Computed values

HSE06 hybrid DFT gives CdClO2Sb(110) [P21/m, No. 11] (film 6.6 angstroms in thickness) a theoretical band gap of 3.7 eV.
HSE06 hybrid DFT predicts that ordered Sn0.25Ge0.75Se0.75Te0.125S0.125 [Imm2, No. 44] has a theoretical band gap of 0.5 eV.
DFT (PBEsol) gives the (100) surface of In3PAs2 [Imm2] (6.4 Å film) a theoretical band gap of 0.4 eV. As measured, bulk In3PAs2 (alloy, F-43m) has a band gap of 0.7 eV (0 K, transmission edge and photoluminescence).
r2SCAN meta-GGA predicts that Ag2AlLa8(110) [C2/m, No. 12] (film 14.8 angstroms in thickness) has a theoretical band gap of 0.0 eV.